Simulation summary

formula & space group & case & measured & functional & remark & result \\
\hline
KNiS2(001) slab & C2/c, monoclinic & 7.6 Å film & - & PBE & - & mean distance to the nearest neighbour 2.363 Å; distance between the film's outermost nuclei 6.742 Å; shortest distance between two atoms 2.054 Å \\
InGaSbBi & R3m & - & - & r2SCAN & - & volume 33.8 Å³ per atom \\
Fe2PtPd(110) slab & Pmmm, orthorhombic & 8.7 Å film & - & PBEsol & - & work function 5.02 eV \\
Cu2SnBi & P-6m2 & As substituting for Sn, 1 in 8 & - & PBE & - & substitution energy 0.22 eV \\
AgBiO2 & R-3m, rhombohedral & - & - & PBE & - & bulk modulus 87 GPa \\
Mg2CdZn3O6 & P31m, trigonal & - & - & AM05 & - & mean electron effective mass 0.22 electron masses \\
Cd3SeTe2 & P3m1 & (11-20) surface, 6.9 Å film & - & PBE & - & theoretical smallest direct gap 1.416 eV \\
Pb2SSe(110) slab & P4/mmm, tetragonal & 9.0 Å film & - & HSE06@PBE & - & ionization potential 4.55 eV \\
RhCo2(001) slab & Immm, orthorhombic & 3.8 Å film & - & PBEsol & - & net magnetic moment 1.52 μB per atom \\
chalcopyrite ZnSnP2 & I-42d & Au substituting for Zn, 1 in 8 & - & PBE+D3(BJ) & doubtful: it includes the strain energy of another functional's geometry & substitution energy 1.10 eV \\
GeSi5N8 & Pm, monoclinic & In_Si (site 1 of 5), 1 in 10 & - & PBEsol & doubtful: the moment doesn't fit the electron count, so bands are partly filled on this k-mesh & net spin moment of the cell 0.564 μB; largest spin moment on one atom 0.067 μB \\
delta-GaSe & P63mc & Fe substituting for Ga (site 1 of 4), 4.17% Fe & - & PBE+D3(BJ) & doubtful: the moment doesn't fit the electron count, so bands are partly filled on this k-mesh & net spin moment of the cell 4.125 μB; largest spin moment on one atom 3.115 μB \\
ZrTiN(100) slab & Pmn21, orthorhombic & 6.3 Å film & - & PBEsol & - & density of states within about 0.2 eV of the Fermi level 1.007 states/eV per atom \\
SnGe3 & P3m1, trigonal & neutral V_Sn (site 2 of 2), 32-atom cell, Ge-rich & - & PET-MAD-S 1.6 (machine-learned potential) & - & formation energy 0.66 eV \\
InGaO3 & R3c, rhombohedral & - & InGaO3 (P63/mmc): volume = 11.42 Å³/atom (diffraction) & r2SCAN+D3(BJ) & - & volume 11.0 Å³ per atom \\
In2Al3As5 & Imm2, orthorhombic & - & - & PET-OMAD-S+D3(BJ) (machine-learned potential) & - & volume 24.1 Å³ per atom \\
In4Se3S & Cm & sheet, 2 layers & - & PBE+D3(BJ) & doubtful & electron affinity 4.51 eV \\
CoNiIn2 & P4/mmm & (110) surface, 4.3 Å film & - & LDA & - & mean distance to the nearest neighbour 2.595 Å; distance between the film's outermost nuclei 2.629 Å; shortest distance between two atoms 2.583 Å \\
magnesium indium selenide (MgIn2Se4) & R-3m, rhombohedral & free-standing 2D crystal, 1 layer & - & PBE+D3(BJ) & - & mean electron effective mass 0.16 electron masses \\
ScAl3N4 & Pm-3m & - & - & RPBE & - & bulk modulus 218 GPa \\
Ti2Te2P & R-3m, rhombohedral & free-standing 2D crystal, 3 layers & - & optB88-vdW & - & cleavage energy 0.39 J/m² \\
WMo2VSO7 & Cm, monoclinic & - & - & PBE+D3(BJ) & doubtful & density of states within about 0.4 eV of the Fermi level 0.200 states/eV per atom \\
bismuth telluride (Bi2Te3) & R-3m, rhombohedral & free-standing 2D crystal, 3 layers & bulk Bi2Te3 (R-3m): smallest direct gap = 0.18 eV & HSE06@PBE & - & theoretical smallest direct gap 0.727 eV \\
B3 magnesium selenide(110) slab & - & 8.4 Å film & - & rSCAN & - & surface energy 0.52 J/m² \\